AlZnLa (Imma)
functional: r2SCAN+SOC
formation energy per atom: -0.5 eV/atom

C₂HgN₂ (I4̄2d), under an applied pressure of 1 GPa
functional: r2SCAN+D3(BJ)
lowest optical phonon frequency at Γ (imaginary shown as negative): 40.73 cm⁻¹

RbCs₃TeHI (I4mm)
functional: PBEsol+D3(BJ)
formation energy per atom: -1.0 eV/atom

Pt₄TaHf (Pmmm)
functional: WC
mean density of states in a window of roughly ±0.2 eV centred on EF: 0.309 states/eV per atom

Al₃GaSbAs₃ (P3m1)
functional: PBEsol
calculated energy band gap: 0.0 eV

In₂LaCs₃S₆ (Cm)
functional: PBEsol
Debye temperature ΘD from the average sound velocity: 216.4 K

BiGa₄As₃ (P4̄3m)
functional: PBEsol
volume: 25 A^3/atom

V₂CGe MAX phase
functional: BLYP
formation energy per atom: -0.5 eV/atom

AlK₂F₅ (P4/mmm)
functional: PET-MAD-S 1.6+D3(BJ) (machine-learned potential)
volume: 16 A^3/atom
observed: volume = 16.45 Å³/atom (diffraction)

Ag3SbS2Te2 (C2)
functional: HSE06
volume: 29 A^3/atom

Sc₂SbSe (P4/mmm)
functional: PBEsol
lowest optical phonon frequency at Γ (imaginary shown as negative): 63.71 cm⁻¹
ab-plane electron-phonon resistivity at 300 K: 35.37 micro-ohm cm
phonon-limited electrical resistivity ρc at 300 K: 28.20 micro-ohm cm
λe-ph: 0.406
average distance an electron travels between collisions at 300 K: 5.440 nm

ZnPdV₄ (P4/mmm)
functional: rSCAN
mean density of states in a window of roughly ±0.2 eV centred on EF: 0.992 states/eV per atom

Y₂La₂Ba₃O₉ (R3)
functional: PBEsol
volume: 18 A^3/atom

AuNbTiMn (P4mm)
functional: PBEsol
elastic stiffness coefficient c12: 140.2 GPa
elastic stiffness coefficient c13: 115.1 GPa
elastic stiffness coefficient c33: 244.6 GPa
elastic stiffness coefficient c44: 76.53 GPa
largest local spin magnetic moment μ_spin: 2.606 μB
νH: 0.322

ZnPdYLa (F4̄3m)
functional: AM05
mean density of states in a window of roughly ±0.2 eV centred on EF: 0.728 states/eV per atom
mean Fermi speed: 3.787 10⁵ m/s

ZnRu₃V₂ (P4/mmm)
functional: SG4
volume: 13 A^3/atom